GdTl9Te6 (I4/m): calculated and measured properties

Lattice constant a
- calculated, PBE+U: 9.009 Å
- calculated, DFT-PBEsol: 8.782 Å
- expt.: 8.87 Å (295 K, powder X-ray diffraction)

Lattice constant c
- calculated, DFT-PBEsol: 13.02 Å
- calculated, PBE+U: 13.58 Å
- expt.: 13.066 Å (295 K, powder X-ray diffraction)